Calculated properties

| compound | space group | case | measured | functional | remark | result |
|---|---|---|---|---|---|---|
| RuYb2H6 | Fm-3m, No. 225 | neutral ytterbium vacancy defect, periodic cell with 36 atoms | - | DFT (r2SCAN) | - | mean radial shift ⟨Δr⟩ of the defect's first neighbours (negative if inward) 0.138 Å; maximum host-atom displacement 0.142 Å |
| NbAlSc2O7 | Cm, No. 8 | neutral niobium on the scandium site, periodic cell with 33 atoms | - | DFT (r2SCAN) | - | calculated widest DOS gap near the Fermi level EF 3.608 eV; calculated ε(lowest unoccupied) − ε(highest occupied) 0.640 eV |
| In5AlAs6 | C2 | Sn substituting for Al, 1 in 4 | - | hybrid DFT (HSE06) | - | calculated widest DOS gap near the Fermi level EF 0.496 eV; calculated ε(lowest unoccupied) − ε(highest occupied) 0.000 eV |
| ordered Mg0.4Zn0.6O | C2, No. 5 | - | - | DFT (r2SCAN) | - | volume 11.8 Å^3/atom |
| GaAgSc2(110) surface | P4/mmm, No. 123 | thickness t = 9.3 Å | - | PET-OMAD-S (machine-learned potential) | - | surface formation energy 1.20 J/m2 |
| ordered Ge0.4375Si0.5625 | Cm, No. 8 | arsenic-for-silicon substitution (site 9 of 9), 1 of 27 replaced | - | DFT (r2SCAN) | - | average nearest-neighbor distance at the 4-coordinate dopant site 2.470 Å; relative variation of the volume per atom 0.173 % |
| RhIrMnHf | F-43m, No. 216 | - | - | BEEF-vdW | - | mean density of states in a window of roughly ±0.4 eV centred on EF 0.426 states/eV per atom; DOS spin polarization near EF -19.92 %; largest atomic spin magnetic moment 3.841 Bohr magnetons |
| AuRu2Sc3 | P4/mmm, No. 123 | neutral gold on the ruthenium site, 24-atom host supercell, chemical potentials taken from the elemental phases | - | MS-PBEl | doubtful: it includes the strain energy of another functional's geometry | formation energy E_f -0.54 eV |
| CuK2Rb3P2 | R-3m, No. 166 | - | - | DFT-PBEsol | doubtful | directionally averaged hole effective mass (harmonic mean) 1.475 m0 |
| Al3CrHf3Ge2 | P31m, No. 157 | neutral hafnium vacancy defect, periodic cell with 27 atoms | - | hybrid DFT (HSE06) | - | mean density of states in a window of roughly ±0.4 eV centred on EF 0.324 states/eV per atom; DOS spin polarization near EF -28.26 %; total magnetic moment per cell 5.122 Bohr magnetons; largest atomic spin magnetic moment 3.063 Bohr magnetons |
| TaHfGe(001) surface | P4/nmm, No. 129 | thickness t = 7.4 Å | - | hybrid DFT (HSE06) | - | E_vac − EF 2.99 eV |
| HgCaO2(11-20) surface | P6_3/mmc, No. 194 | thickness t = 8.9 Å | - | MACE-MPA-0 (machine-learned potential) | - | surface formation energy 0.62 J/m2 |
| Al4Pt2Mn(0001) surface | R-3m, No. 166 | thickness t = 13.5 Å | - | DFT (r2SCAN) | doubtful | E_vac − EF 4.25 eV |
| Al3NiPtCoZr3 | P3, No. 143 | neutral zirconium on the aluminum site, periodic cell with 27 atoms | - | DFT-PBEsol | - | mean density of states in a window of roughly ±0.4 eV centred on EF 0.604 states/eV per atom |
| KCsAs2F8 | C2, No. 5 | - | - | DFT (r2SCAN) | - | mean interatomic distance between cesium and its 10 nearest neighbouring atoms 3.188 Å; mean interatomic distance between potassium and its 10 nearest neighbouring atoms 3.003 Å |
| In2YCsCl6 | R3, No. 146 | - | - | MS0 | - | calculated widest DOS gap near the Fermi level EF 3.860 eV; calculated ε(lowest unoccupied) − ε(highest occupied) 3.860 eV |
| V3B4 | C2/m, No. 12 | - | V3B4 (Immm): volume 8.62 Å³/atom (295 K, diffraction) | DFT (r2SCAN) | - | volume 8.4 Å^3/atom |
| NbMo5Pt2 | P-4m2 | - | - | SevenNet-0 (machine-learned potential) | - | volume 16.2 Å^3/atom |
| Hf4TiCN4 | I4/m | neutral N vacancy, 30-atom cell | - | HSEsol | - | mean density of states in a window of roughly ±0.4 eV centred on EF 0.279 states/eV per atom |
| Hf4FeP | P4/mcc | As substituting for P, 1 in 4 | - | PET-MAD-S 1.6 (machine-learned potential) | - | energy of substitution 0.55 eV |
| Ba2GeO2S2(010) surface | P2_1/m, No. 11 | thickness t = 15.3 Å | - | DFT (r2SCAN) | - | valence band maximum below the vacuum level 5.85 eV |
| alpha-AgMgSb | - | bismuth-for-antimony substitution, 1 of 8 replaced | - | PET-OMAD-S (machine-learned potential) | - | energy of substitution 0.32 eV |
| Al8Rh2Ti | Immm, No. 71 | cobalt-for-rhodium substitution, 1 of 6 replaced | - | DFT-PBEsol | - | mean density of states in a window of roughly ±0.4 eV centred on EF 0.382 states/eV per atom |
| Sc2SbS | R-3m, No. 166 | selenium-for-sulfur substitution, 1 of 7 replaced | - | hybrid DFT (HSE06) | doubtful: it includes the strain energy of another functional's geometry | energy of substitution 0.38 eV |
| In2ScY2(100) surface | P4/mbm, No. 127 | thickness t = 3.9 Å | - | DFT (r2SCAN) | - | mean density of states in a window of roughly ±0.2 eV centred on EF 1.747 states/eV per atom |
| Ni2LiSi | Fm-3m, No. 225 | germanium-for-silicon substitution, 1 of 8 replaced | - | DFT-PBEsol | - | mean density of states in a window of roughly ±0.4 eV centred on EF 0.550 states/eV per atom |
| NiPdCo | P3m1, No. 156 | gold-for-palladium substitution (site 1 of 4), 25% Au doping | - | DFT (r2SCAN) | - | DOS spin polarization near EF -68.27 %; largest atomic spin magnetic moment 2.103 Bohr magnetons |
| NiTeO2 | P1, No. 1 | gold-for-nickel substitution (4-fold site), 1 of 8 replaced | - | DFT (r2SCAN) | - | total magnetic moment per cell 1 Bohr magnetons; largest atomic spin magnetic moment 1.534 Bohr magnetons |
| V3Fe2 | P4/mmm | - | - | PBEsol+DMFT | - | largest persistent d-electron local moment in the paramagnet 0.720 Bohr magnetons; largest instantaneous d-electron local moment 1.882 Bohr magnetons; quasiparticle mass renormalization 1.691 |
| Sn5Ge7 | P2, No. 3 | - | - | vdW-DF3-opt2 | - | mean density of states in a window of roughly ±0.4 eV centred on EF 0.107 states/eV per atom |
| NiNbZrP | P2_1/m, No. 11 | neutral zirconium vacancy defect, 32-atom host supercell, chemical potentials taken from the elemental phases | - | hybrid DFT (HSE06) | doubtful: it includes the strain energy of another functional's geometry | formation energy E_f 4.40 eV |
| Zr2Sn | I4/mcm | (101) surface, 6.6 Å film | - | hybrid DFT (HSE06) | - | calculated electronic band gap 0.00 eV |